Calculated properties

Calculations on CsS6Sn4Tl3 (#4) (temperature: 300) with r2SCAN+rVV10 yield a r2SCAN BTE lattice thermal conductivity along c at room temperature of 0.55 W m-1 K-1.
With r2SCAN+D4, we obtain for MoO3-II (temperature: 300) a r2SCAN BTE lattice thermal conductivity along c at room temperature of 2.85 W m-1 K-1.
With r²SCAN, we obtain for B2Be2O5 (#36) (temperature: 300) a r2SCAN BTE lattice thermal conductivity along c at room temperature of 32.91 W m-1 K-1.
Calculations on O12Sc6W (#148) (temperature: 300) with r²SCAN yield a r2SCAN BTE lattice thermal conductivity along c at room temperature of 7.37 W m-1 K-1.
Calculations on Be4As2Te (I-4m2) (temperature: 300) with r²SCAN yield a r2SCAN BTE lattice thermal conductivity along c at room temperature of 10.71 W m-1 K-1 and a lattice thermal conductivity enhancement on isotopic purification at room temperature (r2SCAN) of 4.0 %.
With r²SCAN, we obtain for Ga2In2O7Zn (#186) (temperature: 300) a r2SCAN BTE lattice thermal conductivity along c at room temperature of 12.73 W m-1 K-1.
With r²SCAN, we obtain for As2Be4Se3Si (#119) (temperature: 300, grain: 20) a r2SCAN BTE lattice thermal conductivity along c at room temperature of 49.70 W m-1 K-1.
Calculations on Ge3Sn2Te5 (#160) (temperature: 300) with r2SCAN+rVV10 yield a r2SCAN BTE lattice thermal conductivity along c at room temperature of 1.15 W m-1 K-1.
Calculations on beta-cristobalite-type GeO2 (I-42d) (temperature: 300) with r²SCAN yield a r2SCAN BTE lattice thermal conductivity along c at room temperature of 8.09 W m-1 K-1. Measurements on GeO2 (P42/mnm) find a thermal conductivity of 52.9 W/(m K) (film, 1100 nm, along c, 300 K, time-domain thermoreflectance).
With r2SCAN+rVV10, we obtain for Cd6I3InSb4 (#146) (temperature: 300) a r2SCAN BTE lattice thermal conductivity along c at room temperature of 0.61 W m-1 K-1.
With r2SCAN+rVV10, we obtain for InSe2Tl (#160) (temperature: 300) a r2SCAN BTE lattice thermal conductivity along c at room temperature of 0.91 W m-1 K-1.
With r²SCAN, we obtain for AlLiS2 (#122) (temperature: 300) a r2SCAN BTE lattice thermal conductivity along c at room temperature of 25.49 W m-1 K-1.
With r²SCAN, we obtain for Li2O3Pt (#70) (temperature: 300) a r2SCAN BTE lattice thermal conductivity along c at room temperature of 4.17 W m-1 K-1.
With r²SCAN, we obtain for CuHf2IrSn2 (#115) (temperature: 300) a r2SCAN BTE lattice thermal conductivity along c at room temperature of 9.54 W m-1 K-1.
With r²SCAN, we obtain for Ga2GeN4Zn (#82) (temperature: 300) a r2SCAN BTE lattice thermal conductivity along c at room temperature of 85.82 W m-1 K-1 and a lattice thermal conductivity enhancement on isotopic purification at room temperature (r2SCAN) of 12.3 %.
With r²SCAN, we obtain for O3Tm2 (#167) (temperature: 300) a r2SCAN BTE lattice thermal conductivity along c at room temperature of 14.39 W m-1 K-1. In the lab, O3Tm2 (Ia-3) shows a thermal conductivity of 9.64 W/(m K) (300 K).
Calculations on AgCdLiSe4Sn (#82) (temperature: 300) with r²SCAN yield a r2SCAN BTE lattice thermal conductivity along c at room temperature of 1.47 W m-1 K-1.
Calculations on CdSb2Zn (#29) (temperature: 300) with r2SCAN+rVV10 yield a r2SCAN BTE lattice thermal conductivity along c at room temperature of 1.42 W m-1 K-1.
Calculations on Al2Au2Ba3O5 (#199) (temperature: 300) with r²SCAN yield a r2SCAN BTE lattice thermal conductivity along c at room temperature of 1.06 W m-1 K-1.
Calculations on KNaLaAg(BO3)2 (P21/c) (temperature: 300) with r²SCAN yield a r2SCAN BTE lattice thermal conductivity along c at room temperature of 0.86 W m-1 K-1.
With r²SCAN, we obtain for Ge4Mg3Pb4S16Tl2 (#122) (temperature: 300) a r2SCAN BTE lattice thermal conductivity along c at room temperature of 0.33 W m-1 K-1.
Calculations on CdGe7Te8 (R3m) (temperature: 300) with r2SCAN+rVV10 yield a r2SCAN BTE lattice thermal conductivity along c at room temperature of 0.94 W m-1 K-1.
Calculations on B2O3 (#41) (temperature: 300) with r²SCAN yield a r2SCAN BTE lattice thermal conductivity along c at room temperature of 66.43 W m-1 K-1. In the lab, B2O3 (amorphous) shows a thermal conductivity of 0.52 W/(m K) (298 K, hot-wire).
With r2SCAN+rVV10, we obtain for BeS2Zn (#122) (temperature: 300) a r2SCAN BTE lattice thermal conductivity along c at room temperature of 22.00 W m-1 K-1.
Calculations on Cu2Be7SnTe10 (P-421m) (temperature: 300) with r²SCAN yield a r2SCAN BTE lattice thermal conductivity along c at room temperature of 4.97 W m-1 K-1.
Calculations on Be2GeSiN4 (Pmn21) (temperature: 300, grain: 20) with r²SCAN yield a r2SCAN BTE lattice thermal conductivity along c at room temperature of 79.55 W m-1 K-1.
With r²SCAN, we obtain for BeLi2S4Si (#112) (temperature: 300) a r2SCAN BTE lattice thermal conductivity along c at room temperature of 15.71 W m-1 K-1.
Calculations on GeRu2Zr (#225) (temperature: 300, grain: 20) with r2SCAN+rVV10 yield a r2SCAN BTE lattice thermal conductivity along c at room temperature of 20.05 W m-1 K-1.
With r²SCAN, we obtain for O2Ti (#12) (temperature: 300) a r2SCAN BTE lattice thermal conductivity along c at room temperature of 8.42 W m-1 K-1. When O2Ti (P42/mnm) is measured, the thermal conductivity is 9.3 W/(m K) (along c, 295 K, time-domain thermoreflectance).
Calculations on MgO2Zn (#26) (temperature: 300) with r²SCAN yield a r2SCAN BTE lattice thermal conductivity along c at room temperature of 32.62 W m-1 K-1.
Calculations on IrRh3S6 (#2) (temperature: 300) with r2SCAN+rVV10 yield a r2SCAN BTE lattice thermal conductivity along c at room temperature of 21.45 W m-1 K-1.
With r²SCAN, we obtain for β-BeO (temperature: 300, grain: 20) a r2SCAN BTE lattice thermal conductivity along c at room temperature of 300.47 W m-1 K-1. When BeO (wurtzite, P63mc) is measured, the thermal conductivity is 250 W/(m K) (ceramic).